First-principles data

formula  space group  method  remark  incompressibility [GPa]  observed
Na3AgLi4S4  P-43m  SevenNet-0 (machine-learned potential)  -  38  -
Ti4Pt4SnPb3  P-43m  DFT-PBEsol  -  140  -
ZrTi2N3  Immm  DFT-PBE  -  258  -
Hf3Zr2SnO2  C2  MACE-MPA-0 (machine-learned potential)  -  141  -
W3CrMo2N6  R3  PET-OMat-S (machine-learned potential)  -  334  -
B2 YIn  Pm-3m  SevenNet-l3i5 (machine-learned potential)  -  58  -
YGaSc2Al2N6  C2  MACE-MPA-0 (machine-learned potential)  -  193  -
PdNiGeSi  Pmm2  DFT-PBEsol  -  163  -
antifluorite potassium selenide  Fm-3m  DFT-r2SCAN  -  18  -
α-lithium gallium oxide  -  MACE-MPA-0 (machine-learned potential)  -  125  -
Y3ScIn4O12  R3  SevenNet-0 (machine-learned potential)  -  143  -
Sc3RuIr2P3  Amm2  PET-OMat-S (machine-learned potential)  -  172  -
Fe3Co2Pd  Cmmm  MACE-MPA-0 (machine-learned potential)  doubtful: it relaxed to a cell whose proportions differ from the given one's by over 8%  193  -
AlB2-type HfB2  P6/mmm  PET-OMAD-S (machine-learned potential)  -  226  bulk modulus = 222 GPa
Zn2Ge2AsP3  C2  r²SCAN+D3(BJ)  -  84  -
Co2AlPb2  P-3m1  EAM (force field)  -  48  -
ZrNiGe2  Pmn2_1  PET-OMat-S (machine-learned potential)  -  102  -
Cu6Br2FI3  P31m  GFN1-xTB (tight binding)  -  48  -
Mg4CdO5  Immm  MACE-MPA-0 (machine-learned potential)  -  142  -
Al6AsP2Sb3  Pmm2  DFT-PBEsol  -  65  -
phosphorus triiodide  R-3  PBE+D3(BJ)  -  8  -
Hf4ZrSe10  P-3m1  PET-OMat-S+D3(BJ) (machine-learned potential)  -  40  -
PbCdSSe  R3m  DFT (LDA)  -  66  -
rhombohedral germanium monoselenide  -  DFT-PBEsol  -  52  GeSe (Pnma): bulk modulus = 37.9 GPa
Ni3RuSi8  Pm-3m  PET-OMat-S (machine-learned potential)  -  156  -
NbW2Mo3C6  P3m1  PET-MAD-S 1.6 (machine-learned potential)  -  294  -
Ga2AlPAs2  Cm  SevenNet-l3i5 (machine-learned potential)  -  67  -
Sn2GeSi  R3m  DFT-PBE  -  50  -
Ni5Cu  Cm  EAM (force field)  -  152  -
Si4GeSn3  P2  DFT-PBE  -  58  -
LaLuSc2Al4O12  C2/m  MACE-MPA-0 (machine-learned potential)  -  166  -
CsRbTeSe4  Cm  DFT-PBEsol  -  16  -